DFT-PBEsol predicts that MoO5V in P4/n, No. 85 (remark: doubtful: it includes the strain energy of another functional's geometry) has a formation energy of -2.11 eV per atom.
SevenNet-0 (machine-learned potential) predicts that C2GaHf4Zn in P-6m2, No. 187 has a bulk modulus of 119 GPa.
DFT-PBEsol gives GaSr5 in P4/mmm, No. 123 (on the lattice of Ca5Ga) a resistivity times mean free path, ρλ (along c) of 93.15 10⁻¹⁶ Ω m².
DFT-PBEsol gives stannite CdCu2Se4Sn (+4.5% uniaxial strain along [001]) a volume of 24.2 Å³ per atom. Experimentally, unstrained CdCu2Se4Sn (I-42m) has a volume of 24.26 Å³/atom (diffraction).
DFT-r2SCAN predicts that TiPtPd in P4/nmm has a formation energy of -0.81 eV per atom.
DFT-r2SCAN predicts that ordered In0.25Ga0.75N in Amm2, No. 38 has a density of 6.365 g/cm³, a mean distance to the nearest neighbour of 1.969 Å, a lattice constant a of 3.264 Å, a lattice constant b of 6.548 Å, a lattice constant c of 9.278 Å and a mean distance from the N site to its 4 nearest neighbours of 2.006 Å.
r²SCAN+D3(BJ) gives GaInLi2Se4 in I-4, No. 82 a calculated smallest direct gap of 2.447 eV.
PET-OMat-S (machine-learned potential) gives Cu (+1% uniaxial strain along [110]) a volume of 11.8 Å³ per atom. Measurements on unstrained Cu (Fm-3m) find a volume of 11.50 Å³/atom (diffraction).
MACE-MPA-0 (machine-learned potential) gives Cd5Hg3Se4Te4 in R3m, No. 160 a formation energy of -0.41 eV per atom.
BEEF-vdW predicts that Na2O in P42/mnm, No. 136 has a volume of 17.3 Å³ per atom. Measurements on Na2O (Fm-3m) find a volume of 14.25 Å³/atom (diffraction).
DFT-HSE06 predicts that MgSiPAs in I212121 has a calculated smallest direct gap of 1.911 eV.
PET-OMat-S (machine-learned potential) predicts that Nb5S6Ta in P-31m, No. 162 has a transverse speed of sound in a polycrystal of 3.688 km/s and an elastic Debye temperature of 487.9 K.
B1WC gives GeMgO8P2 in C2/m, No. 12 a calculated smallest direct gap of 5.484 eV.
DFT-PBEsol predicts that L12 Pd3Ti (+2% biaxial strain in the (001) plane) has a volume of 14.7 Å³ per atom. In the lab, unstrained Pd3Ti (Pm-3m) shows a volume of 13.94 Å³/atom (diffraction).
DFT-HSE06 gives CaCu2GeTe4 in I-42m, No. 121 (-0.8% biaxial strain in the (100) plane) a calculated band gap of 1.40 eV.
PET-OMAD-S (machine-learned potential) gives Cd2S3SeZn2 in C2, No. 5 a bulk modulus of 65 GPa.
DFT-r2SCAN gives In5NP3As in R3m a lowest optical phonon at the zone centre (negative if imaginary) of 34.68 cm⁻¹.
DFT-HSE06 predicts that Ag4Ge2S5Te in Cm, No. 8 has a volume of 24.1 Å³ per atom.
DFT-HSE06 gives AuBiO8W2 in P-1, No. 2 a transverse speed of sound in a polycrystal of 2.201 km/s and an elastic Debye temperature of 303.8 K.
DFT-PBEsol predicts that AlGaN4Sc2 in I-4, No. 82 has an elastic constant C13 of 149.6 GPa, an elastic constant C33 of 187.2 GPa, an elastic constant C44 of 98.64 GPa, a Poisson's ratio (Hill average) of 0.349, a longitudinal speed of sound in a polycrystal of 7.745 km/s and a transverse speed of sound in a polycrystal of 3.734 km/s.
DFT-r2SCAN gives Cu2SeSnTe3Zn in Cm, No. 8 (+1% biaxial strain in the (001) plane) a longest distance from Se to its first shell of neighbours of 2.633 Å and a strain normal to the (001) plane of -1.175 %.
DFT-r2SCAN predicts that GeHg2P4Sn in I-4, No. 82 has a density of 6.222 g/cm³, a mean distance to the nearest neighbour of 2.422 Å, a lattice constant a of 5.820 Å, a lattice constant c of 11.29 Å and a mean distance from the Hg site to its 4 nearest neighbours of 2.561 Å.
DFT-HSE06 gives Mg4AuIn in I422 a formation energy of -0.21 eV per atom.
PBE0-1/3 gives β-Lu2O7Si2 (at 12 GPa) a calculated band gap of 8.31 eV. When Lu2O7Si2 (C2/m) at ambient pressure is measured, the optical gap is 7.15 eV (10 K, exciton peak in synchrotron VUV luminescence excitation).
vdW-DF3-opt2 predicts that As3Ga2In4P3 in P3m1, No. 156 has a formation energy of -0.21 eV per atom.
DFT-PBEsol predicts that AlBiCu2O6 in R3, No. 146 has a volume of 10.7 Å³ per atom.
SevenNet-l3i5 (machine-learned potential) predicts that full-Heusler MnRh2Sb in Fm-3m, No. 225 has a formation energy of -0.38 eV per atom.
DFT-PBEsol predicts that AuFeI4 in I-4 (remark: not the ground state) has a lowest optical phonon at the zone centre (negative if imaginary) of 26.89 cm⁻¹.
HLE17 gives B3N2P in C222 a calculated smallest direct gap of 2.389 eV.
rev-vdW-DF2 gives NbTa2V in Fm-3m, No. 225 a density of states within about 0.2 eV of the Fermi level of 1.598 states/eV per atom and a mean Fermi velocity of 4.526 10⁵ m/s.
DFT-r2SCAN predicts that MgCd2Se3 in P63mc has a formation energy of -1.00 eV per atom.
DFT-PBEsol predicts that stannite-type CuInMn2Se4 (-2.25% biaxial strain in the (001) plane) has a lowest optical phonon at the zone centre (negative if imaginary) of 52.22 cm⁻¹.